Calculated properties

According to r²SCAN+rVV10, an adatom of H on free-standing monolayer MoS2 (2H) under 2% biaxial compression (remark: not checked against measurements) has a binding energy of the free neutral atom to the sheet (positive if bound) of 0.70 eV.

According to HSE, interstitial carbon (C_i) in rhombohedral YOF (R-3m, No. 166) (remark: a lower state may be missing; this method missed its lab check on levels) has a zero-phonon transition energy for hole capture by the q = +1 defect of 3.32 eV, a Franck–Condon shift for hole capture at charge +1 of 1.67 eV, a ⟨ħω⟩ (h⁺ capture, initial q = +1) of 81 meV, a lower bound on the electron–phonon coupling strength (Huang–Rhys S) for hole capture at defect charge +1 of 20.6, a classical barrier for nonradiative hole capture in charge state +1 of 0.41 eV and a luminescence band maximum for radiative capture of a hole by the defect with charge +1 of 1.66 eV.

According to r²SCAN-D4//ωB97X-D3(BJ), the gas-phase dissociative ionization e⁻ + SiEt(NMe2)2 → SiEt(NMe2)⁺ + NMe2 + 2 e⁻ (remark: not checked against measurements) has a thermochemical threshold at 0 K of 9.48 eV.

At the BEEF-vdW on rescaled rev-vdW-DF2 geometries level, substitutional Ni at the Si site 0.4 Å below the Sc-terminated ScSi(010) surface (axes c < a < b) (remark: the same calculation in rev-vdW-DF2 missed its lab check on pure metals; reference state: run without spin, though it may be magnetic) shows a segregation energy relative to the equivalent site 5.4 Å below the surface (negative if this site is favored) of -0.20 eV.

At the ωB97M-V/SMD//B3LYP-D4 with no outer waters level, Cu(CH2N5)(H2O)5⁺ (aq) (octahedral, doublet, ligand bound by 1 ring N; ligand, in any protonation state: 5-aminotetrazolate) shows a partial charge on Cu from IAO population analysis of 1.43 e, an intrinsic atomic orbital charge on the 5-aminotetrazolate ligand of -0.70 e, a mean IAO fragment charge per aquo ligand of 0.06 e, a maximum hydrogen IAO charge of 0.441 e and a Cu spin population of 0.77.

At the r²SCAN-D4/SMD//B3LYP-D4 level, the aqueous cleavage of the Si-Si bond of Si(OH)-Si at a corner of a ten-atom cage cut from silicon and capped with H, as on a (111) face (a cluster model of silicon) by water (extra explicit H2O: 3, medium: pure water, mechanism: associative) (remark: this method missed its lab check) shows a free energy of the pre-reaction complex with respect to the isolated reactants at 25 °C of 11.1 kJ mol⁻¹, a ΔG(INT1, adduct) at 25 °C relative to separated reactants of 81.8 kJ mol⁻¹, a ΔG of the second intermediate vs. separated reactants (bond broken, new group bound to the center, 25 °C) of 92.6 kJ mol⁻¹ and a ΔG(separated reactants → product complex) at 25 °C of -55.0 kJ mol⁻¹.

At the transition-state theory on rev-vdW-DF2//r²SCAN+rVV10 (no better than guessing on published processes) level, the initial uptake of MoO2Cl2 after the inhibitor 1,3-dimethylimidazol-2-ylidene (100 Pa; a full layer wherever it stays) on clean Mo(110) compared with amorphous SiO2 with an OH density of 4.1 nm⁻² (precursor gas at 10 Pa) (remark: this method missed its lab check on sticking probabilities; first steps on ideal surfaces, not a film's selectivity; one patch of a glass that a learned potential made; the slab has a lower form; this approach missed its lab check on selectivity; uptake on Mo(110) may be too high) shows a log10 of the Mo(110)/SiO2 uptake rate ratio at 250 °C of 4.0.

According to r²SCAN+rVV10, the band of the rock of CH2 bonded to C and N (mixed with the rock of CH3 bonded to C; the lower in wavenumber of 2 such; 3 modes per cell) at the reacting site before the step O-H* + O-Hf(NEtMe)3* → (O)2Hf(NEtMe)2* + HNEtMe (earlier: Hf(NEtMe)4 binds at O-H and loses NEtMe as HNEtMe) on OH-terminated amorphous SiO2 (4.1 OH nm⁻²) (simulation cell of 1.5 nm²) (remark: such values missed their lab check in r2SCAN+rVV10; one small patch, and a learned potential made the glass) has a harmonic wave number of the lowest-energy mode in the band of 790 cm-1 and a highest harmonic normal-mode frequency within the band of 820 cm-1.

According to HSE, Li and Sc co-doped wurtzite ZnO (8.33% and 8.33% of cation sites, respectively) (zero stress, single Zn40Li4Sc4O48 SQS, monodomain state) (remark: not checked against measurements) has a piezoelectric modulus e33 of 1.17 C m⁻², a piezoelectric modulus e31 of -0.58 C m⁻², a piezoelectric modulus e15 of -0.38 C m⁻² and a piezoelectric modulus e31,f of a laterally clamped film of -1.24 C m⁻².

At the r²SCAN+rVV10 level, BuPO3H2 adsorbed on hydroxylated monoclinic HfO2(-111), with 2.3 terminal OH and 2.3 bridging OH per nm² (non-dissociative adsorption, θ = 0.76 nm⁻²) (remark: at best metastable, as a reacted form is lower in r2SCAN+rVV10) shows a Bader charge on the adsorbate (net, positive for electron loss) of -0.03 e and an adsorption-induced change in vacuum level, ΔE_vac of -0.23 eV.

According to RPBE on rescaled rev-vdW-DF2 geometries, Ti in place of one Ni atom in the top plane of the ferromagnetic Ni(100) surface (remark: the same calculation in rev-vdW-DF2 missed its lab check on pure metals) has a ΔE for host + Ti(s) → host with Ti replacing one Ni + Ni(s, ferromagnetic) of -1.31 eV and a segregation energy relative to the equivalent site 5.2 Å below the surface (negative if this site is favored) of 0.11 eV.

According to r²SCAN, an In atom (neighbours O at 2.08, 2.09, 2.12, 2.16 and 2.18 Å; nearest metal Zn at 2.94 Å; 5.31 Å from the defect) at an O vacancy (charge +1; the missing O was bonded to 3 In and 1 Zn; nearest metals In at 1.9 Å, Zn at 2.2 Å, In at 2.5 Å, In at 2.8 Å and In at 2.9 Å) in low-density a-InGaZnO4 model with ρ = 5.53 g·cm⁻³ (remark: a learned potential made the glass; this form is never the stable one in HSE06) has a s contribution to the local spin moment in the PAW sphere of 0.005 electrons, an on-site p spin magnetisation within the PAW radius of 0.003 electrons and a l = 2 spin population in the atom's PAW augmentation sphere of 0.001 electrons.

At the r²SCAN+rVV10 level, a wurtzite Al0.67Sc0.33N(0001) film sandwiched between two Mo(110) electrodes under short-circuit boundary conditions (8 cation planes thick, ordered alloy with zigzag chains of the rarer cation, bcc Mo strained to fit the film, abrupt single-domain model, with 2/3 N added for each outermost cation at its top interface, polarized away from the top interface, planes counted from the interface that the polarization points away from) (remark: not checked against measurements; an electrode reconstructed) shows a PDOS of cation plane 1 at the Fermi level of 0.022 per eV per cation, a PDOS of cation plane 2 at the Fermi level of 0.0026 per eV per cation, a PDOS of cation plane 3 at the Fermi level of 0.00029 per eV per cation, a PDOS of cation plane 4 at the Fermi level of 9.4e-05 per eV per cation, a PDOS of cation plane 5 at the Fermi level of 0.00026 per eV per cation and a PDOS of cation plane 6 at the Fermi level of 0.0013 per eV per cation.

At the PBEsol on rescaled r²SCAN geometries level, an isolated [111] wire in vacuum, 1.31 nm in diameter, of Ag (Fm-3m, No. 225) (55 atoms per unit cell, T = 300 K, transport along the wire axis) (remark: not checked against measurements; the k-mesh may miscount a channel) shows a ballistic Landauer conductance at μ − EF = -0.2 eV of 9.50 G₀, a ballistic Landauer conductance at μ − EF = -0.1 eV of 8.57 G₀, a ballistic Landauer conductance at μ − EF = +0.1 eV of 10.6 G₀ and a ballistic Landauer conductance at μ − EF = +0.2 eV of 9.33 G₀.

At the r²SCAN level, intermetallic Hf2Al (I4/mcm, No. 140) shows an a-axis length of 6.807 angstrom and a lattice parameter c of 5.240 angstrom. Experiment gives Hf2Al (I4/mcm) a = 6.775 Å (polycrystal, X-ray powder diffraction).

According to HSE, a substitutional arsenic impurity at the hafnium site (AsHf) in ordered Hf0.5Zr0.5O2 (Cmmm, No. 65) (using elemental reference phases for the atomic chemical potentials) (remark: a hybrid suits this metal reservoir poorly; not checked against measurements) has a formation energy ΔEf with the Fermi level at the center of the bandgap of 8.46 eV, a favoured charge state with the Fermi energy at the middle of the band gap of 1 e, a defect formation energy ΔHD,q (q = +1, EF = EV) of 5.80 eV and a defect formation energy ΔHD,q (q = -1, EF = EV) of 11.32 eV.

At the LAK on r²SCAN geometries level, a Zn atom (bonded to 3 O; to 4 O without the defect; 1.77 Å from the defect) at an O vacancy holding one H (charge -1; as H on metal; the missing O was bonded to 1 In and 3 Zn; nearest metals In at 1.4 Å, Zn at 1.8 Å, Zn at 2.1 Å, Zn at 2.7 Å and Zn at 3.3 Å) in indium zinc oxide (amorphous, 1 In per 3 Zn) (remark: such values missed their lab check; a learned potential made the glass; it may ionize in a larger cell; metals trap two of the electrons, and in HSE06 such forms are almost never as stable as charge +1; the sign means little, as η is near 1) shows a ⁶⁷Zn NMR quadrupolar coupling parameter C_Q of -15.0 MHz.

At the r²SCAN+rVV10 level, the reaction H(surface) + 1/2 Cl2(g) → Cl(surface) + 1/2 H2(g) on Si(110):H, one H on each top Si atom, after substituting Cl for 0.8 H per nm² (cell area 1.25 nm²) (remark: this method missed its lab check on metals) shows an average reaction energy from zero to this coverage of -1.80 eV.

According to HISS, oxygen vacancy near the a-SiO2/a-InGaZnO4 interface (0.3 Å into the amorphous SiO2 from interface 1, at a site bonded to 1 In + 1 Si + 1 Zn, Fermi level at the VBM of amorphous InGaZnO4, against O2 molecules) (remark: one site in one model; not checked against measurements) has a ΔEf, charge state +1 of 2.38 eV and a ΔEf, charge state 0 of 5.39 eV.

At the r²SCAN+rVV10//rev-vdW-DF2 level, the splitting of surface-bound Mo(NH)F2 into surface-bound MoNF2 and one hydrogen adatom on the (001) face of beta-Mo2N terminated by molybdenum and nitrogen (remark: the same calculation in rev-vdW-DF2 missed its lab check; the barrier may be too low, as DFT didn't follow the whole path) shows an activation barrier relative to the adsorbed reactant of 1.09 eV.

According to HSE06-D3(BJ)//r²SCAN+rVV10, the ligand transfer O* + SiF4 → O-SiF3* + F*, which hands F to a top Al atom (originally bonded to 3 O) on adsorbate-free α-Al2O3(0001) (cell area 1.37 nm²) (remark: not checked against measurements) has a pre-reaction adsorption energy, negative for a bound state of -2.20 eV and an energy of reaction, separated reactants to product of -3.18 eV.

At the rev-vdW-DF2//r²SCAN+rVV10 level, Ta(NMe2)5 adsorbed on chlorinated rutile TiO2(110), with 2.6 terminal Cl and 2.6 bridging Cl per nm² (coverage 0.87 per nm², intact) (remark: not checked against measurements; the gap nearly closes, so it's sensitive to the cell and method; depends on the slab's thickness) shows an adsorbate binding energy Eb (more negative = stronger binding) of -1.24 eV.

According to B3LYP-D4/C-PCM with no outer waters, SbF4(H2O)⁻ (aq) (spin singlet, distorted square-pyramidal coordination) has an O–H bond length for the most positively charged H of 0.971 angstrom, an E_ZPE of 76.2 kJ mol⁻¹ and a ligancy of Sb of 5.

According to ωB97M-V//ωB97X-D3(BJ), the gas-phase dissociation Mo(CO)4(PMe3)⁺ → Mo(CO)3(PMe3)⁺ + CO (remark: not checked against measurements; far from the other functionals) has a fragmentation energy at 0 K of 1.39 eV.

At the LAK + Boltzmann transport with a constant mean free path level, hcp Na (cell and coordinates from the r²SCAN meta-GGA) (remark: not checked against measurements) shows a transverse orbital magnetoresistance Δρ/ρ at Bλ = 100 T nm (averaged over three axes) of 0.00 %, a transverse orbital magnetoresistance Δρ/ρ at Bλ = 1000 T nm (averaged over three axes) of 0.002 %, an ordinary (orbital) longitudinal magnetoresistance averaged over three axes at a field–mean-free-path product of 100 T nm of 0.00 % and an ordinary (orbital) longitudinal magnetoresistance averaged over three axes at a field–mean-free-path product of 1000 T nm of 0.001 %.

At the rev-vdW-DF2 level, AlClF2 adsorbed on Al/Rh-terminated RhAl(110) (remark: this method missed its lab check on binding energies; some starts fell apart, so it may be short-lived) shows an adsorption free energy in the harmonic approximation at 200 °C and 10 Pa of -0.72 eV, an adsorption free energy in the harmonic approximation at 300 °C and 10 Pa of -0.46 eV and an adsorption free energy in the harmonic approximation at 400 °C and 10 Pa of -0.20 eV.

At the r²SCAN+rVV10 level, a C atom (bonded to H and 2 C; one of 4 alike) of intact adsorbed MgCp2 on amorphous Si3N4 (NH2: 4.3 nm⁻², NH: 4.3 nm⁻²) (θ = 0.86 nm⁻²) (remark: one small patch, and a learned potential made the glass; the surface is metastable, as it has a lower form; partly dissociated, with a bond stretched by over 18%) shows a carbon–hydrogen bond length of 1.08 angstrom, a length of the shortest carbon–carbon bond of 1.40 angstrom, a length of the longest carbon–carbon bond of 1.42 angstrom and a vertical position with respect to the top non-H surface atom prior to adsorption of 1.2 angstrom.

According to GGA-PBEsol, the CsCl-type RuAl Σ19 (331)[1-10] symmetric tilt grain boundary (remark: not checked against measurements) has a separation energy of 3.83 J/m2.

At the r²SCAN with spin–orbit coupling level, zirconium palladium hydride (Zr2PdH2) (I4/mmm, No. 139) (cell and coordinates from the r²SCAN meta-GGA) shows a ρ₀λ product along a (constant mean free path approximation) of 9.32 ×10⁻¹⁶ Ω m², a product of bulk resistivity and electron mean free path for current along c, with constant mean free path of 9.47 ×10⁻¹⁶ Ω m² and a resistivity-mean free path product ρλ in the constant-λ approximation (from the orientationally averaged conductivity) of 9.37 ×10⁻¹⁶ Ω m².

At the r²SCAN+rVV10//rev-vdW-DF2 level, NH3 on the Al/Ir-terminated (110) surface of IrAl (remark: the same calculation in rev-vdW-DF2 missed its lab check on binding energies) shows an adsorption free energy in the harmonic approximation at 200 °C and 10 Pa of 0.04 eV, an adsorption free energy in the harmonic approximation at 300 °C and 10 Pa of 0.26 eV and an adsorption free energy in the harmonic approximation at 400 °C and 10 Pa of 0.48 eV.

At the r²SCAN level, the (1 1 -2 12) symmetric tilt boundary about the [1-100] axis in hexagonal close-packed Ru (remark: not checked against measurements) shows a work of separation W_sep to relaxed, clean crystal surfaces of 4.34 J/m2 and an ideal brittle fracture energy of the perfect lattice on the GB planes of 6.42 J/m2.

According to CCSD(T)//ωB97X-D3(BJ), TiI4 + SiH2Cl2 → TiClI3 + SiH2ClI (gas-phase ligand exchange) (remark: not checked against measurements; its basis overbinds saddles with such heavy atoms, so the barrier is probably too low) has an activation enthalpy ΔH‡ at 298 K for the singlet pathway from isolated reactants of 106.0 kJ mol⁻¹.